First-principles data

Task: estimate the LDA result for LiNbOsGe (F-43m).
Answer: energy of formation -0.4 eV per atom

Q: What does r2SCAN give for Mg3CdZr4Zn4 (I4mm)?
A: The energy of formation is -0.1 eV per atom.

Q: What does PBEsol give for Cs2SnCl4Br2 (I4/mmm)?
A: The energy of formation is -1.5 eV per atom.

Task: estimate the r²SCAN+rVV10 result for PtTe5 (Cmmm).
Answer: energy of formation -0.1 eV per atom

Task: estimate the vdW-DF3-opt1 result for Pb3SnS4 (P4/mmm).
Answer: energy of formation -0.6 eV per atom

Q: What does r²SCAN+D3(BJ) give for TeBiBr (P3m1)?
A: The energy of formation is -0.6 eV per atom.
When it is measured, the formation enthalpy is -127.2 kJ/mol (298 K, from decomposition vapour pressure data).

Task: estimate the PBEsol result for AgYTe2 (R3m).
Answer: energy of formation -0.6 eV per atom

Task: estimate the r2SCAN result for ZrIrPdAl (F-43m).
Answer: energy of formation -0.9 eV per atom

Q: What does HSE06 give for LaBiO2I2 (P4mm)?
A: The energy of formation is -2.0 eV per atom.

Q: What does LDA give for Hf2N2Se (Immm) (remark: doubtful: it includes the strain energy of another functional's geometry)?
A: The energy of formation is -1.8 eV per atom.

Q: What does PBEsol give for CdTiO3 (Cmc2_1)?
A: The energy of formation is -2.2 eV per atom.
Experimentally, CdTiO3 (phase not stated) has a formation enthalpy of -1231.8 kJ/mol (298 K).

Q: What does MACE-MPA-0 (machine-learned potential) give for Zr3InB4 (Pmmm)?
A: The energy of formation is -0.7 eV per atom.

Task: estimate the PET-OMat-S (machine-learned potential) result for Zn2SnSeS3 (Cm).
Answer: energy of formation -0.6 eV per atom

Q: What does WC give for Pd2Ni2GeSi (P4mm)?
A: The energy of formation is -0.6 eV per atom.

Q: What does vdW-DF2 give for BaSnTeO6 (P-6c2)?
A: The energy of formation is -1.9 eV per atom.

Task: estimate the LDA result for Mg4Bi6O13 (Amm2) (remark: doubtful: it includes the strain energy of another functional's geometry).
Answer: energy of formation -1.9 eV per atom